First-principles data

Calculations on ScCsH2As2O8 (P-1) with r2SCAN meta-GGA yield a bulk modulus B of 45 GPa.
Calculations on V2Cs4Se7 (C2/m) with r2SCAN+rVV10 yield an enthalpy of formation of -1.16 eV atom⁻¹.
With r2SCAN+rVV10, we obtain for TiNa4Se4 (C2/c) an enthalpy of formation of -1.33 eV atom⁻¹.
With r2SCAN meta-GGA, we obtain for UPm6O12 (R-3) a hole effective mass in the ab plane of 2.9 mₑ and a hole mass parallel to the c-axis of 19 mₑ.
Calculations on Rh4Si3Sb (Pm) with r2SCAN meta-GGA yield a G-modulus of 84.9 GPa, a tensile modulus of 220 GPa, a Poisson's ratio ν of 0.30, a crystal density of 8.48 g/cm3, a bulk modulus of 180 GPa and an AU of 0.49.
Calculations on C26H24MnN6O2S2 (P-1) with r2SCAN+rVV10 yield a stiffness coefficient c24 of 4.7 GPa, a stiffness coefficient c25 of 1.9 GPa, a stiffness coefficient c26 of 1.3 GPa, a stiffness coefficient c34 of 9.8 GPa, a stiffness coefficient c35 of 3.2 GPa and a stiffness coefficient c36 of 4.4 GPa.
Calculations on NiMgY (C2/m) with r2SCAN meta-GGA yield a G-modulus of 24.8 GPa, a tensile modulus of 66.0 GPa, a Poisson's ratio ν of 0.33, a crystal density of 4.63 g/cm3, a bulk modulus of 63.6 GPa and an AU of 2.0.
Calculations on RbAg2MoBr8 (P-1) with r2SCAN+U+rVV10 yield an electric field gradient (EFG) Vzz at molybdenum nuclei of 7.00 ×10²¹ V/m², a η of the EFG at Mo of 0.20, a magnitude of the Mo quadrupole coupling constant of 3.73 MHz and a highest pure quadrupole resonance frequency of molybdenum of 1.11 MHz.
With r2SCAN meta-GGA, we obtain for Ga2Pt3As (Cmcm) an electric field gradient (EFG) Vzz at gallium nuclei of -3.99 ×10²¹ V/m², a η of the EFG at Ga of 0.60, a magnitude of the Ga quadrupole coupling constant of 16.5 MHz, a highest pure quadrupole resonance frequency of gallium of 8.72 MHz, an electric field gradient (EFG) Vzz at arsenic nuclei of 3.56 ×10²¹ V/m² and a η of the EFG at As of 0.70.
Calculations on InBa2SbSe5 (Cmc2_1) with HSE06 hybrid DFT yield a theoretical band gap of 1.48 eV. As measured, InBa2SbSe5 (Cmc21) has a band gap of 1.92 eV (powder).
Calculations on Mn2CuO6 (P-31m) with r2SCAN+U+rVV10 yield an imaginary dielectric function ε2 (interband only) at 0.5 eV of 5.9, an imaginary dielectric function ε2 (interband only) at 0.75 eV of 12, an imaginary dielectric function ε2 (interband only) at 1 eV of 9.8, an imaginary dielectric function ε2 (interband only) at 1.25 eV of 8.4, an imaginary dielectric function ε2 (interband only) at 1.5 eV of 2.6 and an imaginary dielectric function ε2 (interband only) at 2 eV of 5.0.
With r2SCAN+U, we obtain for Hg5CrO6 (C2/c) an electron DOS effective mass of 0.57 mₑ, an effective DOS Nc (T = 300 K) of 1.1e+19 cm^-3, an energy difference between the first and second conduction bands of 0.60 eV, an effective mass of holes of 1.7 mₑ, an effective hole mass for density of states calculations of 2.2 mₑ and an effective density of states in the valence band at room temperature of 8.2e+19 cm^-3.
Calculations on IrLaCa2 (Pnma) with r2SCAN meta-GGA yield a theoretical band gap of 0.00 eV.
With r2SCAN meta-GGA, we obtain for PdNiLa2 (Amm2) a partial DOS of La 5d states at EF per eV and La atom of 0.89, a partial DOS of La 4f states at EF per eV and La atom of 0.085, a partial DOS of Ni 3d states at EF per eV and Ni atom of 0.28 and a partial DOS of Pd 4d states at EF per eV and Pd atom of 0.10.
With r2SCAN meta-GGA, we obtain for KZn4B3O9 (P2/c) an average QTAIM atomic volume of K of 21.7 Å^3, an average QTAIM atomic volume of Zn of 10.7 Å^3, an average QTAIM atomic volume of B of 1.6 Å^3 and an average QTAIM atomic volume of O of 16.1 Å^3.
With r2SCAN+rVV10, we obtain for C2H5KN3O4PS (P-1) a B/G ratio of 2.21, a longitudinal sound velocity of 3.99 km s⁻¹, a transverse sound velocity of 2.12 km s⁻¹, a mean acoustic wave velocity of 2.37 km s⁻¹, a Debye temperature (ΘD) of 309 K and a minimum lattice thermal conductivity of 0.88 W/mK.